compound & symmetry & system & theory & remark & result & experimental value \\
\hline
triclinic Sn$_3$Zn$_4$CdHg$_3$PbO$_{16}$ & P1 & - & derived from HSE06 and from an estimate of the branch point (r2SCAN) & - & E$_{BP}$ − E$_{CBM}$ (shifted) 1.160 eV & - \\
Fm-3m SrO(100) on P-3m1 Cs2PtC2(10-10) & - & - & r2SCAN+rVV10 with HSE06 band edges & - & ΔE$_v$ (SrO relative to Cs$_2$PtC$_2$) -2.25 eV; ΔE$_c$ (SrO relative to Cs$_2$PtC$_2$) 1.01 eV & - \\
I-42d CuGaS2(110) on Fm-3m LiCl(100) & - & - & r2SCAN+rVV10 with HSE06 band edges & - & ΔE$_v$ (CuGaS$_2$ relative to LiCl) 2.68 eV; ΔE$_c$ (CuGaS$_2$ relative to LiCl) -3.03 eV & - \\
Ag deposited on In$_2$AsP(001) & - & - & r2SCAN with HSE06 band edges & this method failed a lab check: a barrier's change between two contacts on one III–V crystal; this method failed a lab check: a barrier's change between two nitrides or other such compounds on Si or Ge & φ$_{Bn}$ -0.0267 eV; φ$_{Bp}$ 0.777 eV & - \\
I4/mmm In(001) on Fm-3m RbBr(100), fit 2 & - & - & r2SCAN+rVV10 & this method failed a lab check: work of separation & work of separation 0.256 J m⁻² & - \\
hexagonal niobium phosphide & P-6m2 & - & DFT-r2SCAN & - & bulk modulus B$_0$ 192 GPa & NbP (I41md): bulk modulus = 207 GPa (synchrotron XRD in a diamond anvil cell) \\
orthorhombic ThNi$_2$RuBe$_2$ intermetallic & Cmmm & (131) surface plane, non-spin-polarized & DFT-r2SCAN & - & surface energy σ 2.1 J m⁻² & - \\
ZrSSe on MoSe2 & - & - & r2SCAN+rVV10 & - & binding energy E$_b$ 15.6 meV/Å^2; interlayer distance 3.47 Å; interface dipole (ID) 0.0880 eV & - \\